Computed values

Al<sub>2</sub>BaSe<sub>2</sub>Te<sub>2</sub> (space group Pnc2) by DFT (PBEsol) -> E<sub>form</sub> -1.07 eV atom⁻¹
zinc-blende CdTe, at 4 GPa by PET-OMAD-S (machine-learned potential) -> average volume per atom 31.6 Å^3/atom; vs experiment: CdTe (F-43m) at ambient pressure: volume = 34.01 Å³/atom (diffraction)
BaLaNbO<sub>6</sub>Sr (space group Cm) by r2SCAN meta-GGA -> mean electronic dielectric constant ε<sub>∞</sub> 4.399, orientationally averaged refractive index in the long-wavelength limit 2.097
Ac<sub>3</sub>CsK<sub>2</sub>Te<sub>6</sub> (space group C2/m) by r2SCAN meta-GGA -> average volume per atom 43.7 Å^3/atom
InO<sub>6</sub>ScZn<sub>3</sub> (space group R3m), at 4 GPa by HSE06 hybrid DFT -> calculated direct gap E<sub>g</sub>,dir 3.135 eV
Ag3NbS2Se2 (space group Cmm2) by r2SCAN meta-GGA -> E<sub>form</sub> -0.55 eV atom⁻¹
As<sub>6</sub>Hf<sub>4</sub>PbSn (space group I-42m), +1.6% biaxial strain in the (100) plane, other dimensions held by SevenNet-l3i5 (machine-learned potential) (remark: without LO-TO splitting) -> ω<sub>max</sub>(Γ) 215 1/cm
BeLiO<sub>4</sub>V (space group I-4), +2.25% biaxial strain in the (100) plane by DFT (PBEsol) (remark: without LO-TO splitting) -> ω<sub>max</sub>(Γ) 871 1/cm
CoFeNiPt (space group Pmmm) by vdW-DF-cx (remark: doubtful: it includes the strain energy of another functional's geometry) -> enthalpy of mixing ΔH<sub>mix</sub> from the P4/mmm end members FeCoNi<sub>2</sub> and FeCoPt<sub>2</sub> -20.95 meV atom⁻¹
F<sub>6</sub>MnTi (space group Fm-3m) by TPSS -> magnetization M 0.62 μB per atom
AsGeV<sub>6</sub> (space group Pm-3) by r2SCAN meta-GGA -> λ 0.966, electron MFP at 300 K 1.629 nm
Ag<sub>2</sub>GaInSSe<sub>3</sub> (space group P1) by rev-vdW-DF2 -> calculated direct gap E<sub>g</sub>,dir 0.247 eV